Measurements on BeAlSiO5H (P21/c) find a volume of 8.67 Å³/atom (diffraction). AFQMC predicts that euclase (BeAlSiO₅H) (on the r2SCAN structure) (remark: in a supercell of 36 atoms, carried to the infinite crystal by the RPA) has a mean atomic volume of 8.7 Å³ per atom.